Calculated properties

ordered AgCNTe0.25S0.75 (Pm, no. 6) was studied in PET-MAD-S 1.6 (machine-learned potential), where its mean atomic volume equals 21.7 Å³/atom.

TiTaPt2Cu4 (Pmm2, no. 25) was studied in PBEsol, where its mean atomic volume equals 13.6 Å³/atom.

Within PBEsol, monoclinic aluminium niobate is found to have a mean atomic volume of 11.7 Å³/atom.

Measurements on RuO2 (P42/mnm) find a volume of 10.46 Å³/atom (diffraction). RuO2 (Pa-3) was studied in r²SCAN, where its mean atomic volume equals 9.5 Å³/atom.

TaNb2W2Si10 (Fmmm, no. 69) was studied in PET-OMat-S (machine-learned potential), where its mean atomic volume equals 14.4 Å³/atom.

Au6Ag5Ge (Immm, no. 71) was studied in PET-OMat-S (machine-learned potential), where its mean atomic volume equals 17.9 Å³/atom.

Mn6GeGa (Amm2, no. 38) was studied in SevenNet-0 (machine-learned potential) (remark: doubtful), where its mean atomic volume equals 12.1 Å³/atom.

Experiment gives KNbO3 (P4mm) a volume of 12.98 Å³/atom (diffraction). Within HSE06, cubic perovskite potassium niobium oxide is found to have a mean atomic volume of 12.6 Å³/atom.

AsP3 (P-1, no. 2) was studied in vdW-DF2, where its mean atomic volume equals 24.1 Å³/atom.

Within PET-OMAD-S (machine-learned potential), PdZn5 (P-62m, no. 189) is found to have a mean atomic volume of 13.7 Å³/atom.

ScSbSe2Te (Cm, no. 8) was studied in rVV10, where its mean atomic volume equals 28.5 Å³/atom.

Within HSE06, CoRuNi2Si2 (Pmn21, no. 31) is found to have a mean atomic volume of 11.6 Å³/atom.

Zr4NiGa (P4/mcc) was studied in LDA, where its mean atomic volume equals 18.3 Å³/atom.

Sc5Si3 (I4/mcm, no. 140) was studied in PBEsol, where its mean atomic volume equals 18.6 Å³/atom.

HfTiSnSe5S (Cm, no. 8) was studied in r2SCAN+D3(BJ), where its mean atomic volume equals 24.3 Å³/atom.

K3H2F (Immm, no. 71) was studied in r²SCAN, where its mean atomic volume equals 21.0 Å³/atom.

ordered K2.5Li0.5Sb (R-3m, no. 166) was studied in WC, where its mean atomic volume equals 37.3 Å³/atom.

ZrTiAs2 (P-3m1) was studied in r²SCAN, where its mean atomic volume equals 18.9 Å³/atom.

Within HSE06, NbRhNi2 (P4/mmm, no. 123) is found to have a mean atomic volume of 12.8 Å³/atom.

Within LDA, InNiSb (F-43m, no. 216) is found to have a mean atomic volume of 19.4 Å³/atom.

Within HSE06, MgCdZnS3 (P63mc, no. 186) is found to have a mean atomic volume of 22.7 Å³/atom.

Within HSE06, Nb2Pt2Ag3Pd5 (Cm) is found to have a mean atomic volume of 15.8 Å³/atom.

Within PBEsol, KNaZn2BiSb (Cm) is found to have a mean atomic volume of 28.4 Å³/atom.

Y2Cu6Al (P-3m1, no. 164) was studied in PET-OMat-S (machine-learned potential), where its mean atomic volume equals 16.2 Å³/atom.

Within PET-OMat-S (machine-learned potential), Ag4SiGeTe6 (Cm) is found to have a mean atomic volume of 31.8 Å³/atom.

Within MACE-MPA-0 (machine-learned potential), Ca3Ir2Zn3 (Cmcm, no. 63) is found to have a mean atomic volume of 21.6 Å³/atom.

ordered InP0.8Sb0.2 (Cm, no. 8) was studied in r²SCAN, where its mean atomic volume equals 27.4 Å³/atom.

In6GaBi (P4/mmm, no. 123) was studied in MACE-MPA-0 (machine-learned potential), where its mean atomic volume equals 27.1 Å³/atom.

Within PBEsol, Li3Ba2NbN4 (C2/c, no. 15) is found to have a mean atomic volume of 14.9 Å³/atom.

NbCo (Pnma, no. 62) was studied in r²SCAN, where its mean atomic volume equals 14.2 Å³/atom.

LaBiO3 (R-3) was studied in PBEsol, where its mean atomic volume equals 16.8 Å³/atom.

Within PET-OMat-S (machine-learned potential), Sr2CaIn2As4 (C2/m) is found to have a mean atomic volume of 29.9 Å³/atom.